First-principles data

PbHgSe2 [P-4m2] by PBEsol+D3(BJ) (remark: doubtful: the gap is so narrow that the bands may be crossed or inverted) → computed minimum direct band gap 0.675 eV
ordered Al1.5Ga0.5O3 [R3] by PBE0@PBE → computed minimum direct band gap 7.450 eV; vs lab value: Al1.5Ga0.5O3 (alloy, R-3c): band gap = 7.88 eV (film, XPS energy-loss onset)
4H-SiC [P63mc], -4.5% biaxial strain in the (0001) plane by HSE06@PBE → computed minimum direct band gap 4.153 eV; vs lab value: unstrained SiC (3C, F-43m): smallest direct gap = 6.0 eV (298 K)
HfCl4 [P2/c], under uniaxial strain of -1% in the [001] direction by GLLB-SC → computed minimum direct band gap 6.418 eV
ordered In0.5Al0.5N [P4/mmm] by r2SCAN+rVV10 → computed minimum direct band gap 3.065 eV; vs lab value: In0.5Al0.5N (alloy, wurtzite, P63mc): optical gap = 2.56 eV (film, sputtered on sapphire, degenerate n-type 10^20-10^21 cm-3, Burstein-Moss shifted)
ordered Zr0.5Ti0.5O2 [P-4m2], at p = 8 GPa by PBE0 → computed minimum direct band gap 4.684 eV; vs lab value: Zr0.5Ti0.5O2 (alloy, Pbcn) at ambient pressure: band gap = 3.65 eV (diffuse reflectance at room temperature)
BaSnF4 [P4/nmm], under uniaxial strain of +3% in the [110] direction by HSE06@PBE → computed minimum direct band gap 4.231 eV
HgCd3S2Se2 [P3m1] by PBE+D4 → computed minimum direct band gap 0.260 eV
InP by PBE → computed minimum direct band gap 0.441 eV; vs lab value: band gap = 1.35 eV (300 K)
GaAlO3 [R-3] by PBEsol → computed minimum direct band gap 3.845 eV; vs lab value: GaAlO3 (alloy, R-3c): band gap = 6.45 eV (film, XPS energy-loss onset)
Mg6SnZnSe8 [C2/m] by PBE → computed minimum direct band gap 1.433 eV
Tl2ZnBr4 [P21] by TPSS → computed minimum direct band gap 3.748 eV